| Compound | Symmetry | System | Method | Remark | Result | measured |
|---|---|---|---|---|---|---|
| CoPtCu(11-20) slab | P3m1, #156 | 6.6 Å thin film | PBEsol | - | work function Φ 4.84 eV | - |
| PbSnS<sub>2</sub>(110) slab | Pmc2<sub>1</sub>, #26 | 5.9 Å thin film | PBE | - | electron affinity χ 3.33 eV | - |
| Zr<sub>2</sub>Ir | I4/mcm, #140 | neutral Zr on the Ir site, in the zirconium-rich limit, using a cell of 24 atoms | PET-MAD-S 1.6 (machine-learned potential) | - | E<sub>f</sub> 1.10 eV | - |
| CrSi | P213 | (001) surface, 6.8 Å film | r2SCAN | doubtful | work function Φ 4.40 eV | CrSi (P213): work function = 3.47 eV (298 K) |
| RbYS<sub>2</sub>(11-20) slab | R-3m, #166 | 4.1 Å thin film | PBEsol | - | E<sub>vac</sub> − E<sub>VBM</sub> 5.14 eV | - |
| trigonal InGaAl2N4 | #156 | - | HSE06@PBE | - | calculated direct gap E<sub>g</sub>,dir 2.152 eV | - |
| β-SbO<sub>2</sub> | C2/c, #15 | Ge atom occupying a Sb lattice site (4-fold site), 1 of 12 replaced | PBE | doubtful: it includes the strain energy of another functional's geometry | substitution energy E<sub>sub</sub> 0.75 eV | - |
| Hf6ZrTiO16 | Amm2 | - | r2SCAN | doubtful: it includes the strain energy of another functional's geometry | mixing enthalpy with respect to I-42m Hf<sub>3</sub>TiO<sub>8</sub> and I-42m Hf<sub>3</sub>ZrO<sub>8</sub> 12.26 meV/atom | - |
| NaAu<sub>2</sub> | I4<sub>1</sub>/amd, #141 | neutral Au on the Na site, 24-atom simulation cell, -0.5% equibiaxial strain parallel to (001) | PBE | - | electronic DOS in a window of about ±0.4 eV centered on the Fermi energy 0.264 states/eV per atom | - |
| tetragonal LaC<sub>2</sub> | I4/mmm, #139 | N atom occupying a C lattice site, 1 of 16 replaced | PBE | - | electronic DOS in a window of about ±0.4 eV centered on the Fermi energy 0.350 states/eV per atom | - |
| L12 ZnPt<sub>3</sub>(111) slab | Pm-3m, #221 | 9.1 Å thin film | RPBE | - | electronic DOS in a window of about ±0.2 eV centered on the Fermi energy 1.029 states/eV per atom | - |
| Sn2S3Se | Pm | - | PBE+D3(BJ) | - | a-axis lattice constant 6.418 Å; lattice parameter b 3.711 Å; unit cell dimension c 11.79 Å; density 4.880 g/cm^3; average nearest-neighbor distance 2.607 Å; cell angle beta (conventional cell) 90.36 deg | - |
| delafossite PdCoO2 | R-3m | (11-20) surface, 5.6 Å film | PBE | - | electronic DOS in a window of about ±0.2 eV centered on the Fermi energy 0.685 states/eV per atom | - |
| Ag3Zn3CdSn | Pmm2 | Ga substituting for Sn, 1 in 4 | r2SCAN | - | electronic DOS in a window of about ±0.4 eV centered on the Fermi energy 0.268 states/eV per atom | - |
| CoNiSi<sub>4</sub>(100) slab | Pmmn, #59 | 7.6 Å thin film | PBE | - | electronic DOS in a window of about ±0.2 eV centered on the Fermi energy 0.421 states/eV per atom | - |
| chalcopyrite CuInS<sub>2</sub>(110) slab | - | 3.9 Å thin film | PBEsol | - | electron affinity χ 3.90 eV | CuInS2 (chalcopyrite, I-42d): electron affinity = 4.04 eV |
| TiMoN<sub>2</sub> | P3m1, #156 | neutral N vacancy (site 4 of 4), 32 atoms/cell | PBEsol | - | average nearest-neighbor outward relaxation at the defect site 0.055 Å; greatest distance moved by any host atom 0.065 Å | - |
| TiNbH4 | R-3m | neutral Ti vacancy, 24-atom cell | r2SCAN | - | electronic DOS in a window of about ±0.4 eV centered on the Fermi energy 0.281 states/eV per atom | - |
| RbKSe<sub>3</sub> | Cm, #8 | - | HSEsol | - | calculated band gap 1.39 eV | - |
| W<sub>2</sub>B(101) slab | I4/mcm, #140 | 3.6 Å thin film | r2SCAN | - | calculated band gap 0.00 eV | bulk W2B (I4/mcm): band gap = 0 eV (a metal, no gap) |
| InGaO3 | R-3 | (0001) surface, 19.1 Å film | SevenNet-l3i5 (machine-learned potential) | - | surface energy per unit area 0.98 J/m2 | - |
| Ge<sub>3</sub>N<sub>4</sub> | I-43d, #220 | C atom occupying a N lattice site, 1 of 16 replaced | PBE+D3(BJ) | doubtful: it includes the strain energy of another functional's geometry | substitution energy E<sub>sub</sub> 2.28 eV | - |
| Fe | I4/mmm | neutral Fe vacancy, 32-atom cell | PBE | - | electronic DOS in a window of about ±0.4 eV centered on the Fermi energy 1.292 states/eV per atom; spin polarisation of the electronic states near the Fermi level -0.01 %; net spin magnetic moment per cell 2.509 μB; highest spin moment of any atom 2.063 μB | - |
| CSi4 | C2/m | - | LDA | doubtful: it includes the strain energy of another functional's geometry | formation energy from the elements 0.37 eV atom⁻¹ | - |